First-principles data

| compound | space group | system | theory | remark | result | lab value |
|---|---|---|---|---|---|---|
| monoclinic TiV3O8 | P2/m, no. 10 | -2.25% biaxial (001) strain at constant perpendicular cell length | PBEsol | - | theoretical electronic band gap 0.0 eV | - |
| orthorhombic ordered Si0.5Ge0.5 | Pmma, no. 51 | biaxial ε_∥ = +1.2%, (100) plane | GFN1-xTB (tight binding) | without LO-TO splitting | highest Γ-point phonon frequency 426 1/cm | Si0.5Ge0.5 (diamond-type random alloy, Fd-3m): highest zone-centre phonon 490 cm⁻¹ (film, 300 K, Raman scattering) |
| orthorhombic ordered Rb0.5K0.5NbO3 | Amm2, no. 38 | - | HSE06@PBE | - | theoretical electronic band gap 3.5 eV | - |
| orthorhombic YSc2In2N5 | Immm, no. 71 | - | r2SCAN | - | theoretical electronic band gap 1.5 eV | - |